Simulation summary

Q: What does PBE give for Ga5AlN3Sb3 [Pm, #6]?
A: The mean atomic volume is 22.8 Å3/atom.

Q: What does PBE give for A15 V3Sn [Pm-3n]?
A: The mean atomic volume is 15.3 Å3/atom.
In experiments on it, the volume is 15.35 Å³/atom (diffraction).

Q: What does PBEsol give for MgCd5S6 [P3m1, #156] (in the MgCd5Se6 lattice) (remark: without LO-TO splitting)?
A: The highest-frequency Γ mode without LO–TO splitting is 306 cm-1.

Task: estimate the RPBE result for TaSbV2O10 [P4, #75].
Answer: effective mass of electrons 1.20 mₑ

Q: What does LDA give for Mg2TiGeO6 [R3, #146] (under uniaxial strain of +1.6% in the [0001] direction)?
A: The direction-averaged hole mass m_h (harmonic mean) is 1.431 mₑ.

Task: estimate the PBE result for BaSr7Zn4S12 [Pm, #6].
Answer: mean atomic volume 24.5 Å3/atom

Q: What does optB88-vdW give for Ti5S2Se8 [P-3m1, #164]?
A: The mean atomic volume is 22.0 Å3/atom.

Q: What does PBE+U give for a sheet of CdZnF4?
A: The ionisation energy is 9.05 eV.

Q: What does r2SCAN give for WMo7N8 [Cm] (+3% biaxial strain in the (010) plane) (remark: doubtful)?
A: The ΔE vs. the undeformed cell is 41.04 meV atom⁻¹.

Q: What does PBE give for TaV2MoS6 [R3, #146] (remark: not the ground state)?
A: The formation energy is -0.86 eV per atom.

Task: estimate the PBEsol result for In3Ga2Al3N8 [Pm].
Answer: direction-averaged hole mass m_h (harmonic mean) 0.449 mₑ

Q: What does PBE+D3(BJ) give for Sn2Re2S7Se [P3m1, #156]?
A: The density is 6.346 g/cm³, the ⟨d_NN⟩ is 2.503 angstrom, the a-axis lattice constant is 3.432 angstrom, the cell parameter along the c axis is 23.43 angstrom and the ⟨d⟩ from the Sn site to its 6 NNs is 2.570 angstrom.